{"formula": "PbCrO4 (lead(II) chromate)", "sg": "#14", "case": "single point on the r2SCAN geometry", "xc": "r²SCAN with independent particles and HSE06's gap, where absorption reaches 1 per μm", "remark": "by direct transitions alone, 0.09 eV above the indirect gap", "theoretical Eg,opt [eV]": 2.94, "experiment": "band gap = 2.3 eV"}
{"formula": "Cs2HgSe2", "sg": "Pbam", "case": "on the r2SCAN+rVV10 structure", "xc": "G0W0 and the Bethe-Salpeter equation, for the lowest exciton, which may be dark or indirect", "theoretical Eg,opt [eV]": 3.01, "experiment": "optical gap = 3.0 eV (at an unstated temperature, by diffuse reflectance, on a powder)"}
{"formula": "α-tin(II) selenide", "sg": "#62", "case": "r2SCAN+rVV10 optimized structure", "xc": "G0W0 and the Wannier-Mott model, for the lowest exciton, which may be dark or indirect", "remark": "estimated for the indirect exciton, with the direct one at 1.51 eV, and with the binding by the Wannier–Mott model", "theoretical Eg,opt [eV]": 1.27, "experiment": "band gap = 0.86 eV (orthorhombic Pnma layered, 300 K, earlier reports)"}
{"formula": "FeBr2", "sg": "P-3m1", "case": "on the r2SCAN+U+rVV10 structure", "xc": "r²SCAN+U+rVV10 with independent particles and G0W0's gap, where absorption reaches 1 per μm", "theoretical Eg,opt [eV]": 2.06}
{"formula": "TlCl (thallous chloride)", "sg": "#221", "case": "r2SCAN+rVV10 optimized structure", "xc": "r²SCAN+rVV10 with independent particles and r²SCAN+rVV10's gap, where absorption reaches 1 per μm", "theoretical Eg,opt [eV]": 2.39, "experiment": "band gap = 3.2 eV (single crystal, luminescence excitation spectra)"}
{"formula": "rock-salt holmium mononitride", "case": "single point on the r2SCAN geometry", "xc": "r²SCAN with independent particles and HSE06's gap, where absorption reaches 1 per μm", "remark": "by direct transitions alone, 0.46 eV above the indirect gap; 4f levels left out", "theoretical Eg,opt [eV]": 1.36, "experiment": "HoN (Fm-3m): smallest direct gap = 1.48 eV (film, optical spectroscopy)"}
{"formula": "red bronze KMo3O9", "case": "r2SCAN+U relaxed structure", "xc": "r²SCAN+U with independent particles and HSE06's gap, where absorption reaches 1 per μm", "theoretical Eg,opt [eV]": 1.12}
{"formula": "pyrite-type osmium(IV) sulfide", "case": "single point on the r2SCAN geometry", "xc": "G0W0 and the Wannier-Mott model, for the lowest exciton, which may be dark or indirect", "remark": "estimated for the indirect exciton, with the direct one at 0.78 eV, and with the binding by the Wannier–Mott model", "theoretical Eg,opt [eV]": 0.45, "experiment": "optical gap = 2.0 eV (298 K)"}
{"formula": "vacancy-ordered double perovskite rubidium hexabromotellurate(IV)", "sg": "#225", "case": "r2SCAN+rVV10 optimized structure", "xc": "r²SCAN+rVV10 with independent particles and HSE06's gap, where absorption reaches 1 per μm", "remark": "by direct transitions alone, 0.34 eV above the indirect gap", "theoretical Eg,opt [eV]": 2.76, "experiment": "band gap = 2.19 eV (experimental optical value tabulated in a review)"}
{"formula": "orthorhombic antimony(III) selenide", "sg": "#62", "case": "r2SCAN+rVV10 optimized structure", "xc": "r²SCAN+rVV10 with independent particles and G0W0's gap, where absorption reaches 1 per μm", "theoretical Eg,opt [eV]": 1.55, "experiment": "band gap = 1.2 eV (300 K)"}
{"formula": "InP (indium(III) phosphide)", "case": "r2SCAN+rVV10 optimized structure", "xc": "G0W0 and the Wannier-Mott model, for the lowest exciton, which may be dark or indirect", "remark": "with the binding by the Wannier–Mott model", "theoretical Eg,opt [eV]": 1.44, "experiment": "band gap = 1.41 eV (direct)"}
{"formula": "IrSe2 (iridium(IV) selenide)", "sg": "#62", "case": "single point on the r2SCAN geometry", "xc": "r²SCAN with independent particles and HSE06's gap, where absorption reaches 1 per μm", "remark": "by direct transitions alone, 0.42 eV above the indirect gap", "theoretical Eg,opt [eV]": 1.11, "experiment": "optical gap = 1.0 eV (298 K, approximate)"}
{"formula": "Na3WO4Cl", "sg": "#129", "case": "single point on the r2SCAN geometry", "xc": "G0W0 and the Bethe-Salpeter equation, for the lowest exciton, which may be dark or indirect", "theoretical Eg,opt [eV]": 5.60}
{"formula": "Sr4V2O4(Se2O5)(SeO3)4", "sg": "#43", "case": "single point on the r2SCAN geometry", "xc": "r²SCAN with independent particles and HSE06's gap, where absorption reaches 1 per μm", "theoretical Eg,opt [eV]": 4.18, "experiment": "band gap = 2.66 eV (powder, UV-vis diffuse reflectance)"}
{"formula": "bismite (bismuth trioxide)", "case": "single point on the r2SCAN geometry", "xc": "G0W0 and the Wannier-Mott model, for the lowest exciton, which may be dark or indirect", "remark": "estimated for the indirect exciton, with the direct one at 3.58 eV, and with the binding by the Wannier–Mott model", "theoretical Eg,opt [eV]": 3.41, "experiment": "band gap = 2.85 eV (α, monoclinic)"}
{"formula": "Cs2Ag2TiS4", "sg": "#132", "case": "r2SCAN+rVV10 optimized structure", "xc": "G0W0 and the Bethe-Salpeter equation, for the lowest exciton, which may be dark or indirect", "remark": "estimated for the indirect exciton, with the direct one at 2.76 eV", "theoretical Eg,opt [eV]": 2.35, "experiment": "band gap = 2.44 eV (optical absorption)"}